Computed values

| compound | space group | system | functional | remark | result | measured |
|---|---|---|---|---|---|---|
| ordered Ba0.5Sr0.5 | Pm-3m, no. 221 | K_Ba center, on 1 of 16 sublattice sites | PBE | - | density of states within about 0.4 eV of the Fermi energy 1.497 states/eV per atom | - |
| ZrSi3O8(100) | Cmmm, no. 65 | d_slab = 9.1 Å | rSCAN | - | ionization potential (IP) 7.21 eV | - |
| ordered PdSe0.5S1.5 | Pc, no. 7 | - | PBEsol | - | computed E_gap 0.00 eV | - |
| ordered Ga0.2Al0.8As(100) | Imm2, no. 44 | d_slab = 8.0 Å | LDA | doubtful: it includes the strain energy of another functional's geometry | surface formation energy 0.88 J/m² | - |
| wurtzite CdO | P63mc | (11-20) surface, 5.5 Å film | PBEsol | - | surface formation energy 0.87 J/m² | CdO (Fm-3m): mean surface energy = 0.5 J/m² (rough surface enthalpy from heat of dissolution of powder, heat of solution calorimetry) |
| tungsten mononitride (WN) | P-3m1, no. 164 | H_i^0 center, 36-site supercell | PBE | - | density of states within about 0.4 eV of the Fermi energy 0.408 states/eV per atom | - |
| Hf2Nb2C2PN | I4/mmm | - | PET-OMat-S (machine-learned potential) | - | volume 13.2 Å^3/atom | - |
| phenacite-type germanium nitride(0001) | - | d_slab = 7.7 Å | revPBE+D3(BJ) | - | ionization potential (IP) 5.84 eV | - |
| Na2HCl | R-3m | (11-20) surface, 3.7 Å film | PBEsol | - | ionization potential (IP) 4.83 eV | - |
| TaNbO5 | Pm | P substituting for O (site 5 of 5), 1 in 20 | MACE-MPA-0 (machine-learned potential) | doubtful | substitution energy 6.12 eV | - |
| manganese phosphorus triselenide (MnPSe3) | C2/m, no. 12 | - | LDA | - | density of states within about 0.2 eV of the Fermi energy 0.364 states/eV per atom; spin polarisation near the Fermi level 44.29 %; maximum site-projected spin moment 4.425 μ_B | MnPSe3 (R-3): ordered moment = 4.67 μB (for Mn, give or take 0.15, at 15 K, by neutron total scattering, on a powder) |
| cadmium telluride (CdTe) | - | Bi_Te center, on 1 of 16 sublattice sites | rVV10 | doubtful | total magnetic moment per cell 0.004 μ_B; maximum site-projected spin moment 0.000 μ_B | - |